Crystal  Space group  Case  Functional  Remark  Result  observed
In₄PAs₂Sb  R3m  +1% (0001) biaxial strain  DFT-LDA  -  volume 28.8 Å³/atom  -
SnGe₂N₄  Imma  +1.5% (001) biaxial strain  DFT (PBE)  doubtful: the gap is so narrow that the bands may be inverted  hole mass (harmonic mean over directions) 0.724 m_e  -
HgBe₃O₄  I4̄2m  -  PET-OMat-S (machine-learned potential)  -  volume 9.3 Å³/atom  -
BaSrRu2O6  Amm2  +1% uniaxial strain along [001]  DFT (PBEsol)  -  density of states within about 0.2 eV of the Fermi level 0.652 states/eV per atom; energy relative to the unstrained cell 0.584 meV/atom; uniaxial stress, positive in tension 1.641 GPa  -
MoWS₂Se₂  P6̄m2  (0001) plane strained biaxially by -3.6%, remaining dimensions unchanged  rev-vdW-DF2  -  calculated band gap 0.88 eV  MoWS2Se2 (alloy, P63/mmc): optical gap 1.74 eV (nanostructure, UV-Vis absorbance)
HfSnO₄  Pmn2₁  -  DFT (PBEsol)  -  energy of formation -2.70 eV/atom  -
InB₃Al₂N₆  P3m1  -  DFT (PBE)  -  hole mass (harmonic mean over directions) 0.949 m_e  -
wurtzite gallium monoarsenide  -  +1.2% uniaxial deformation along [112̄0]  DFT (PBE)  -  lattice constant a 4.067 Å; lattice constant c 6.687 Å; density 4.975 g/cm³; mean distance to the nearest neighbour 2.495 Å; shortest distance from Ga to its first shell of neighbours 2.495 Å; longest distance from Ga to its first shell of neighbours 2.507 Å  unstrained GaAs (P63mc): a = 3.989, c = 6.564 Å (powder); unstrained GaAs (zincblende, F-43m): density 5.3 g/cm³ (300 K)
TaWSe2Te2  P-6m2  -  DFT-LDA  -  density of states within about 0.2 eV of the Fermi level 0.533 states/eV per atom  -
Cr₄NiMgO₈  F4̄3m  (111) plane strained biaxially by +3.6%, remaining dimensions unchanged  DFT (PBEsol)  doubtful: a reported test of magnetic order or of stability may not show what is said of it  net moment 0.93 μB/atom  -
NbCrLiO₄  Imma  -  MACE-MPA-0 (machine-learned potential)  doubtful: it relaxed to a cell whose proportions differ from the given one's by over 8%  lowest optical phonon at the zone centre (negative if imaginary) -79.75 cm⁻¹  -
Hg₂MgS₂Se  P3m1  -  DFT (PBEsol)  doubtful  elastic constant C44 13.01 GPa; Poisson's ratio (Hill average) 0.383; longitudinal speed of sound in a polycrystal 3.462 km/s; transverse speed of sound in a polycrystal 1.505 km/s; elastic Debye temperature 171.6 K  -
hexagonal diamond elemental silicon  P6₃/mmc  +1.6% uniaxial deformation along [0001]  DFT (r2SCAN)  -  hole mass (harmonic mean over directions) 0.263 m_e; energy relative to the unstrained cell 3.426 meV/atom; uniaxial stress, positive in tension 3.394 GPa  unstrained Si (Fd-3m): hole mass 0.49 m_e (300 K)
Ga₂CO  P3m1  -  DFT (r2SCAN)  -  energy of formation -0.58 eV/atom  -
Bi₄LaMg₄Na  P2/m  -  HSE06@PBE  -  calculated band gap 0.80 eV  -
rhenium ditelluride  P3̄m1  -  DFT-LDA  -  net moment 0.30 μB/atom  -
α-MgH2  P42/mnm  at 16 GPa  PBE+D4  -  hole mass (harmonic mean over directions) 0.896 m_e  -
Al₃ScO₆  Cm  +1.2% (100) biaxial strain  WC  -  volume 10.4 Å³/atom  -
In2Ga3Al3N8  Pm  -  vdW-DF-cx  -  calculated band gap 1.42 eV  -
AlInO₃  R32  +1.5% uniaxial deformation along [0001]  optB88-vdW  doubtful  hole mass (harmonic mean over directions) 1.874 m_e  -
Ag₂Na  Fd3̄m  at 2.5 gigapascals  PW91  -  density of states within about 0.2 eV of the Fermi level 0.270 states/eV per atom; shear modulus (Hill average) 30.30 GPa; Young's modulus (Hill average) 79.11 GPa; elastic constant C11 97.51 GPa; elastic constant C12 52.95 GPa; elastic constant C44 37.23 GPa  -
Al₂LuLaO₆  I4̄2m  at 3 gigapascals  DFT (PBE)  -  change in volume -1.511 %  -
AuAgPb3  C2  -  DFT (r2SCAN)  -  calculated band gap 0.00 eV  -
platinum dibismuthide  P31m  -  DFT (r2SCAN)  -  lattice constant a 6.629 Å; lattice constant c 6.342 Å; density 12.65 g/cm³; mean distance to the nearest neighbour 2.786 Å; shortest distance from Bi to its first shell of neighbours 2.742 Å; longest distance from Bi to its first shell of neighbours 2.850 Å  a = 6.571, c = 6.171 Å (trigonal layered, noncentrosymmetric P31m, single crystal, single-crystal X-ray diffraction); PtBi2 (pyrite, Pa-3): density 13.526 g/cm³ (298 K)